r2SCAN run on NbTiC2 [R-3m] finished: density ρ = 6.380 g/cm3, nearest-neighbor distance averaged over all atoms = 2.198 Å, lattice parameter along the a axis = 3.121 Å, unit cell dimension c = 15.25 Å, average distance from the Nb site to its 6 nearest neighbors = 2.221 Å
PBEsol run on 2H-Si finished: elastic constant C33 = 211.9 GPa, elastic constant C44 = 47.20 GPa, Poisson's ratio from the Hill-averaged bulk and shear moduli = 0.233, empirically estimated Vickers hardness = 9.180 GPa, longitudinal acoustic velocity (polycrystalline average) = 8.654 km s⁻¹, transverse acoustic velocity vT in polycrystalline form = 5.107 km s⁻¹; vs experiment: Si (Fd-3m): Knoop hardness = 1100 kgf/mm² (298 K), longitudinal speed of sound = 8490 m/s (typical value); Si (cubic, Fd-3m): transverse speed of sound = 5.344 km/s (0 K); Si (phase not stated): Poisson's ratio = 0.22 (single crystal, listed for {111} silicon)
rVV10 run on AuCu2In [P3m1] (remark: doubtful) finished: average Fermi velocity = 8.628 10⁵ m/s
PET-OMAD-S (machine-learned potential) run on anti-CdCl2-type Cs2O [R-3m], at 3 GPa finished: Hill-averaged shear modulus GH = 17.42 GPa, E_VRH = 43.04 GPa, elastic constant C11 = 42.56 GPa, elastic constant C12 = 14.73 GPa, elastic constant C13 = 18.85 GPa, elastic constant C33 = 58.13 GPa
PBE run on CaCd2 [P6/mmm] finished: formation energy from the elements = -0.34 eV atom⁻¹
revPBE+D3 run on zinc blende SiC, +3% biaxial strain in the (110) plane finished: average volume per atom = 11.1 Å3/atom; vs experiment: unstrained SiC (F-43m): volume = 10.35 Å³/atom (diffraction)
rigid-ion Morse (force field) run on Zn2MgO3 [P3m1], +0.5% uniaxial strain along [0001] finished: average volume per atom = 11.8 Å3/atom
HSE03 run on ordered Ge0.5Si0.5O2 [I-4] finished: calculated direct gap Eg,dir = 6.478 eV
PBEsol run on YGaN2 [P3m1], -3% biaxial strain in the (0001) plane, other dimensions held finished: electron band mass = 0.17 m₀
PBEsol run on InBN2 [P-4m2], -3% biaxial strain in the (001) plane (remark: doubtful) finished: orientationally averaged electronic relative permittivity εr,∞ = 9.431, average κL at 300 K = 65.66 W m⁻¹ K⁻¹, lattice thermal conductivity perpendicular to the c axis at 300 K = 76.09 W m⁻¹ K⁻¹, c-axis lattice thermal conductivity at 300 K = 44.81 W m⁻¹ K⁻¹, orientation-averaged phonon thermal conductivity at 300 K for isotopically pure material = 66.73 W m⁻¹ K⁻¹, orientationally averaged refractive index in the long-wavelength limit = 3.071
PBEsol run on PtCuAl3 [P3m1] finished: density ρ = 7.354 g/cm3, nearest-neighbor distance averaged over all atoms = 2.477 Å, lattice parameter along the a axis = 4.196 Å, unit cell dimension c = 5.028 Å, average distance from the Pt site to its 11 nearest neighbors = 2.645 Å
LDA run on RhIr [P4/mmm] finished: average volume per atom = 13.6 Å3/atom
PBE run on Ir2B [Fm-3m] finished: D(E) averaged from about 0.2 eV below to about 0.2 eV above EF = 0.962 states/eV per atom, average Fermi velocity = 6.403 10⁵ m/s
PET-MAD-S 1.6 (machine-learned potential) run on Nb2VHfN4 [P-6m2] finished: formation energy from the elements = -1.42 eV atom⁻¹
PBEsol run on AgMo3 [Pm-3m] finished: density ρ = 10.68 g/cm3, nearest-neighbor distance averaged over all atoms = 2.791 Å, lattice parameter along the a axis = 3.948 Å, average distance from the Mo site to its 12 nearest neighbors = 2.791 Å
PBE run on AlB2-type NbB2, +1% biaxial strain in the (11-20) plane finished: calculated E_gap = 0.00 eV; vs experiment: unstrained NbB2 (AlB2 type, P6/mmm): band gap = 0 eV (a metal, no gap)
PBEsol run on Cs2PtI6 [Fm-3m] finished: Poisson's ratio from the Hill-averaged bulk and shear moduli = 0.269, longitudinal acoustic velocity (polycrystalline average) = 1.836 km s⁻¹, transverse acoustic velocity vT in polycrystalline form = 1.032 km s⁻¹, Debye temperature from elastic wave velocities = 100.0 K
PET-OMAD-S (machine-learned potential) run on Nb2BAs [P63/mmc] finished: compression modulus = 181 GPa
vdW-DF2 run on L12 Ir3Zr finished: compression modulus = 221 GPa
PBEsol run on ordered In0.5Al0.5N [P3m1] finished: lowest zone-center optical phonon frequency (negative if imaginary) = 66.37 1/cm, average κL at 300 K = 60.06 W m⁻¹ K⁻¹, lattice thermal conductivity perpendicular to the c axis at 300 K = 73.03 W m⁻¹ K⁻¹, c-axis lattice thermal conductivity at 300 K = 34.13 W m⁻¹ K⁻¹, orientation-averaged phonon thermal conductivity at 300 K for isotopically pure material = 60.39 W m⁻¹ K⁻¹
PBEsol run on fergusonite NbLaO4 finished: La–neighbour distance averaged over the 8 closest atoms = 2.482 Å
PBEsol run on V2Ta Laves phase [Fd-3m] finished: D(E) averaged from about 0.2 eV below to about 0.2 eV above EF = 1.294 states/eV per atom, intraband plasma frequency ωp (isotropic average) = 3.451 eV, direction-averaged ρλ = 8.757 10⁻¹⁶ Ω m²
PBEsol run on L21 AlRu2Nb finished: lattice parameter along the a axis = 6.124 Å, density ρ = 9.312 g/cm3, nearest-neighbor distance averaged over all atoms = 2.652 Å; vs experiment: a = 6.135 Å (diffraction)
PBEsol+SOC run on lonsdaleite-type Sn (remark: doubtful) finished: D(E) averaged from about 0.2 eV below to about 0.2 eV above EF = 0.063 states/eV per atom
PBEsol run on AgBr [F-43m] finished: average volume per atom = 28.9 Å3/atom; vs experiment: AgBr (Fm-3m): volume = 24.07 Å³/atom (diffraction)
PBEsol run on chalcopyrite InCuTe2, at 3 GPa finished: Hill-averaged shear modulus GH = 20.62 GPa, E_VRH = 55.95 GPa, elastic constant C11 = 81.83 GPa, elastic constant C12 = 57.64 GPa, elastic constant C13 = 56.57 GPa; vs experiment: InCuTe2 (chalcopyrite, I-42d) at ambient pressure: Young's modulus = 64 GPa (ultrasound)
MACE-MPA-0 (machine-learned potential) run on Al3RhCo [P3m1] finished: lowest zone-center optical phonon frequency (negative if imaginary) = 168.1 1/cm
r2SCAN run on NiW3 [Pm-3m] finished: compression modulus = 289 GPa
PBEsol run on Rb [Im-3m] finished: average volume per atom = 86.6 Å3/atom; vs experiment: volume = 88.70 Å³/atom (90 K, diffraction)
SCAN run on rhombohedral Ni3S2 (remark: doubtful: it includes the strain energy of another functional's geometry) finished: formation energy from the elements = -0.42 eV atom⁻¹; vs experiment: formation enthalpy = -216.3 kJ/mol (hexagonal, 298 K)
rev-vdW-DF2 run on L12 Pd3La (remark: doubtful) finished: average Fermi velocity = 7.386 10⁵ m/s
PBEsol run on ordered Ta0.5Nb0.5C [P4/nmm], 2 + 2 superlattice finished: formation energy from the elements = -0.66 eV atom⁻¹